* zinc tin trioxide (space group R32, no. 155), -1.2% biaxial strain parallel to (0001): HSE06@PBE calculated direct gap E_g,dir 2.862 eV [experiment: unstrained ZnSnO3 (R-3): optical gap = 3.7 eV (at an unstated temperature, by optical absorption)]
* cubic perovskite rubidium trifluorozincate (space group Pm-3m, no. 221), +1.5% equibiaxial strain in (111), other strain components zero: HSE06@PBE calculated direct gap E_g,dir 6.797 eV